First-principles data

tetragonal La₃MgSn₁₂ in P4/mmm / r²SCAN / N(EF) with SOC: 0.56 per eV per atom
tetragonal RbLiU₂S₅ in I4/mcm / r²SCAN / Bader partial charge averaged over Rb sites: 0.82 e / Bader partial charge averaged over Li sites: 0.88 e / Bader partial charge averaged over U sites: 2.11 e / Bader partial charge averaged over S sites: -1.19 e
tetragonal Tl₃Mn₂Cl₂F₅ in I4/mmm / r²SCAN+U+rVV10 shifted to the HSE06 gap / ordinary refractive index at 589 nm: 2.02 / n (E ∥ c, λ = 589 nm): 1.97
monoclinic Rb₂K₃IrO₆ in C2/m / r²SCAN / hole effective mass mh* at 14° from the (001) normal: 16 m₀ / mh* along b: 26 m₀ / effective mass of holes at 14° to the a-axis: 28 m₀
rhombohedral CsMoCl₆ in R3m / r²SCAN+U+rVV10 / site-resolved magnetic moment (Mo): 0.77 μ_B
brannerite-type thorium titanate / r²SCAN / absolute value of the nuclear quadrupole coupling constant of titanium: 10.9 MHz / Ti NQR frequency ν_NQR (highest line): 2.25 MHz
trigonal Ti₆O in P-31m / r²SCAN / interband contribution to ε2 at 3 eV: 15 / interband contribution to ε2 at 5 eV: 6.0
tetragonal ordered BaAl₂Ge₁.₅Si₀.₅ in P-4m2 / r²SCAN / interband contribution to ε2 at 0.5 eV: 22 / interband contribution to ε2 at 0.75 eV: 26 / interband contribution to ε2 at 1 eV: 15 / interband contribution to ε2 at 1.25 eV: 15 / interband contribution to ε2 at 1.5 eV: 16 / interband contribution to ε2 at 2 eV: 18
C4H10N8O8 in P21/c / r²SCAN+rVV10 / atomic volume: 8.7 Å^3/atom
orthorhombic Rb₂AsP₂ in Fmmm / r²SCAN+rVV10 / me* (DOS): 1.2 m₀ / effective conduction band density of states (300 K): 3.1e+19 per cm³ / ΔE to next CB: 0.19 eV / hole effective mass mh*: 0.79 m₀ / m*_DOS,h: 0.82 m₀ / 300 K effective density of valence-band states NV: 1.9e+19 per cm³
tetragonal ordered Zr₂Sn₀.₅Si₀.₅ in P4/mcc / r²SCAN / DOS at the Fermi level: 0.45 per eV per atom
triclinic ZnInCl₃ in P1 / HSE / theoretical smallest direct band-gap energy Eg,dir: 3.98 eV / theoretical band-gap energy (incl. SOC): 3.89 eV
monoclinic Cu₂Mg₃(PO₄)₃ in C2/c / HSE / theoretical smallest direct band-gap energy Eg,dir: 2.40 eV
cubic Cs₂SrNiF₆ in Fm-3m / r²SCAN+U / net magnetization: 0.00 Bohr magnetons per atom
orthorhombic Cu₆AuSi in Amm2 / r²SCAN / G: 44.8 GPa / modulus of elasticity in tension: 123 GPa / Poisson's coefficient ν: 0.37 / ρ: 10.2 g cm⁻³ / bulk modulus B: 161 GPa / universal elastic anisotropy index: 1.6
orthorhombic Y₃RuIn₂ in Cmmm, Ru-99 Mossbauer data / r²SCAN / isomeric shift of ruthenium referred to Ru metal: -0.14 mm/s / Ru Mössbauer quadrupole coupling constant e²qQ: -0.08 mm/s / principal EFG component Vzz at the Ru site: -1.05 ×10²¹ V/m² / asymmetry parameter of the electric field gradient at Ru: 0.53
orthorhombic NaCuZrS₃ in Cmcm / r²SCAN / single-crystal elastic constant C11: 142 GPa / single-crystal elastic constant C12: 18.8 GPa / single-crystal elastic constant C13: 20.3 GPa / single-crystal elastic constant C22: 57.1 GPa / single-crystal elastic constant C23: 18.2 GPa / single-crystal elastic constant C33: 152 GPa
orthorhombic RbCaInF₆ in Imma / r²SCAN / Bader partial charge averaged over Rb sites: 0.95 e / Bader partial charge averaged over Ca sites: 1.68 e / Bader partial charge averaged over In sites: 2.20 e / Bader partial charge averaged over F sites: -0.81 e
orthorhombic Ge₂SiS₆ in Ibam / HSE / theoretical smallest direct band-gap energy Eg,dir: 2.97 eV / theoretical band-gap energy (incl. SOC): 2.73 eV
cubic Er₄NiGa₁₂ in Im-3m / r²SCAN / DOS at the Fermi level: 0.16 per eV per atom
L21 Cu₂MnAl / r²SCAN / G: 53.9 GPa / modulus of elasticity in tension: 142 GPa / Poisson's coefficient ν: 0.32 / ρ: 6.74 g cm⁻³ / bulk modulus B: 131 GPa / universal elastic anisotropy index: 6.1 [lab value: shear modulus 50.9 GPa (300 K, Hill average of the elastic constants measured by Michelutti et al.), Young's modulus 132.2 GPa (300 K, Hill average of the elastic constants measured by Michelutti et al.), Poisson's ratio 0.3 (300 K, Hill average of the elastic constants measured by Michelutti et al.), density 6.55 g/cm³ (bcc, 298 K), bulk modulus 109.9 GPa (300 K, from the elastic constants measured by Michelutti et al.)]
tetragonal CsTcP in P4/nmm / r²SCAN+rVV10 / net magnetization: 0.08 Bohr magnetons per atom
monoclinic C₆H₁₄N₄O₆ in P2₁/c / r²SCAN+rVV10 / energy above the hull (EAH): 110 meV atom⁻¹ / cohesive energy: 4.45 eV per atom / ρ: 1.59 g cm⁻³
tetragonal GaSnSe₂ in I4/mcm / r²SCAN+rVV10 / wavelength of the dip in reflectivity: 480 nm / R at the reflectance dip: 29 %